Simulation summary

rigid-ion Morse (force field) gives MgSiO3 in R3c (-2.4% uniaxial strain along [1-100], other dimensions held) (remark: without LO-TO splitting) a maximum zone-center phonon frequency (no LO-TO splitting) of 973 cm⁻¹. Experiment gives unstrained MgSiO3 (R-3) a highest zone-centre phonon of 802 cm⁻¹ (powder, 293 K, Raman spectroscopy).